According to PET-MAD-S 1.6+D3(BJ) (machine-learned potential), In7P2As3Sb2 in R3m has a cell volume per atom of 29 A^3/atom.
According to PET-MAD-S 1.6 (machine-learned potential), InSc$_{2}$Al$_{4}$N$_{7}$ in R3m (+2% (0001) biaxial strain) has a cell volume per atom of 13 A^3/atom.
At the PET-OMat-S+D3(BJ) (machine-learned potential) level, MgMn4SeTe4 in R3m shows a cell volume per atom of 30 A^3/atom.
At the PET-OMat-S (machine-learned potential) level, Y$_{2}$FeC$_{2}$ in C2/m shows a cell volume per atom of 16 A^3/atom.
At the r²SCAN+SOC level, CaSr3Pd in I4mm shows a cell volume per atom of 44 A^3/atom.
According to hybrid DFT (HSE06), LiAlSiS$_{4}$ in I$\bar{4}$ has a cell volume per atom of 21 A^3/atom.
According to rVV10, C$_{6}$H$_{6}$N$_{2}$OS$_{2}$ in P2$_{1}$ has a cell volume per atom of 11 A^3/atom. When it is measured, the volume is 11.79 Å³/atom (203 K, diffraction).
At the DFT (LDA) level, SrCaSe$_{4}$ in P4/nbm shows a cell volume per atom of 24 A^3/atom.
At the r²SCAN+D3(BJ) level, SeS (selenium monosulfide) in P1 (+3% (001) biaxial strain) (remark: doubtful: it relaxed to a cell whose proportions differ from the given one's by over 8%) shows a cell volume per atom of 27 A^3/atom.
At the DFT (PBEsol) level, Fe$_{14}$CoCd in Cmmm (+1.2% (001) biaxial strain) shows a cell volume per atom of 12 A^3/atom.
At the MS2 level, CrP$_{2}$ (chromium diphosphide) in P6$_{3}$/mmc shows a cell volume per atom of 14 A^3/atom.
At the DFT (PBEsol) level, FeMoCo$_{16}$ in C2/m shows a cell volume per atom of 11 A^3/atom.
According to rev-vdW-DF2, β-lead(II) oxide in Pbcm (at 1 GPa) has a cell volume per atom of 19 A^3/atom. In experiments on PbO (Pbcm) at ambient pressure, the volume is 19.08 Å³/atom (diffraction).
According to DFT (r2SCAN), Mo$_{4}$GeC$_{2}$As in P$\bar{6}$m2 has a cell volume per atom of 13 A^3/atom.
At the DFT (PBEsol) level, Fe7GaN2 in P4/mmm shows a cell volume per atom of 10 A^3/atom.
According to DFT (PBEsol), Lu$_{3}$AlO$_{6}$ in Cmc2$_{1}$ (+3.6% (100) biaxial strain) has a cell volume per atom of 13 A^3/atom.